Computed values

tetragonal SiS2, point defect In_Si, 1 in 16 / DD-r2SCANH (remark: doubtful: the k-mesh, or the interpolation on it, may be too coarse) / calculated widest DOS gap near the Fermi level E_F 3.995 eV / calculated HOMO-LUMO gap 0.638 eV
CdZnS2 [Pmm2, orthorhombic] / DFT-HSE06 / calculated widest DOS gap near the Fermi level E_F 2.314 eV / calculated HOMO-LUMO gap 2.314 eV
CaIrO3-type MgGeO3, point defect In_Ge, 8.33% In / WC / calculated widest DOS gap near the Fermi level E_F 2.558 eV / calculated HOMO-LUMO gap 0.000 eV; vs lab value: undoped MgGeO3 (Pbca): optical gap 5.68 eV (polycrystal, 295 K, diffuse reflectance)
Mg4Zn4S7Se [P3m1, trigonal], point defect Va_Zn⁰ (site 3 of 4), 48-atom cell / HISS / calculated widest DOS gap near the Fermi level E_F 2.920 eV / calculated HOMO-LUMO gap 0.000 eV / cell spin magnetic moment 2 μ_B / largest single-site spin moment (m_max) 0.414 μ_B
Pb2SeTe [Pmn2_1, orthorhombic], point defect Sb_Te, 1 in 8 / DFT-HSE06 / calculated widest DOS gap near the Fermi level E_F 0.535 eV / calculated HOMO-LUMO gap 0.000 eV; vs lab value: undoped PbSe0.5Te0.5 (alloy, Fm-3m): band gap 0.3 eV (300 K, optical gap)
Pb3SeTe2 [Immm, orthorhombic], point defect Cl_Te, 10% Cl / DFT-HSE06 (remark: doubtful: the k-mesh, or the interpolation on it, may be too coarse) / calculated widest DOS gap near the Fermi level E_F 0.885 eV
ScGeSb3Te7 [P3m1, trigonal], point defect Br_Te (site 6 of 7), 1 in 28 / DFT-HSE06 / calculated widest DOS gap near the Fermi level E_F 0.422 eV / calculated HOMO-LUMO gap 0.000 eV
Rb2AcLaS4 [P2/m, monoclinic], point defect Sb_S (next to 2 Ac, 1 La and 3 Rb), 1 in 16 / DFT-HSE06 / calculated widest DOS gap near the Fermi level E_F 1.360 eV / calculated HOMO-LUMO gap 0.979 eV / cell spin magnetic moment 1 μ_B / largest single-site spin moment (m_max) 0.545 μ_B